Computed values

Formula & Symmetry & Case & expt. & Functional & Remark & Result \\
\hline
Ti$_2$Ag$_5$ & R$\bar{3}$m, rhombohedral & - & - & MS-PBEl & - & electronic DOS in a window of about ±0.2 eV centered on the Fermi energy 0.554 states/eV per atom \\
In3Al3P5Sb & P3m1 & - & - & TM & doubtful: it includes the strain energy of another functional's geometry & formation energy per atom -0.22 eV per atom \\
Al3S4 & Fd-3m & - & - & MACE-MPA-0 (machine-learned potential) & - & isotropic shear modulus μ (Hill approximation) 34.26 GPa; VRH Young's modulus 89.76 GPa; ΔE (vs. C2/m phase) -31.13 meV/atom; Voigt-Reuss-Hill Poisson ratio ν$_{VRH}$ 0.310; polycrystalline longitudinal elastic wave velocity v$_l$ 6.777 km s⁻¹; S-wave velocity of the polycrystalline material 3.556 km s⁻¹ \\
cubic antiperovskite Ca$_3$GeO & Pm$\bar{3}$m, cubic & at 4 GPa & Ca3GeO (Imma) at ambient pressure: band gap 0.8 eV (powder, diffuse reflectance) & PBEsol & - & calculated VBM–CBM gap 0.00 eV \\
Hg$_3$ZnTe$_4$ & Pc, monoclinic & - & - & MACE-MPA-0 (machine-learned potential) & - & formation energy per atom -0.26 eV per atom \\
Ga$_3$Al$_3$N$_4$As$_2$ & P3m1, trigonal & - & - & MACE-MPA-0 (machine-learned potential) & - & formation energy per atom -0.62 eV per atom \\
SnTe$_2$ & I4/mcm, tetragonal & fixed PbTe$_2$ cell & - & PBEsol & - & average distance from each atom to its closest neighbor 2.996 angstrom; average Sn-site bond length (8 nearest neighbors) 3.331 angstrom \\
Gd3Te2F4 & I4/mmm & - & - & PBEsol & - & S-wave velocity of the polycrystalline material 1.989 km s⁻¹; elastic-constant Debye temperature T$_D$ 248.6 K \\
Li$_2$BaGeO$_4$ & I$\bar{4}$2m, tetragonal & - & - & r2SCAN & - & V/N 13.0 Å3/atom \\
BaSrMnZn2As2O2 & I4mm & - & - & r2SCAN & - & electronic DOS in a window of about ±0.2 eV centered on the Fermi energy 0.058 states/eV per atom; spin polarisation of the electronic states near the Fermi level 38.38 %; maximum local spin moment 4.345 μ_B \\
FeBaSeO₆ & C2 & magnetic moments in a 90° spiral & - & PBEsol & - & maximum local spin moment 1.630 μ_B; energy referenced to the calculation started from parallel spins 18.96 meV per Fe atom \\
CaSnSb$_2$ & I$\bar{4}$2d, tetragonal & - & - & HSE06 & - & calculated direct band gap 0.907 eV \\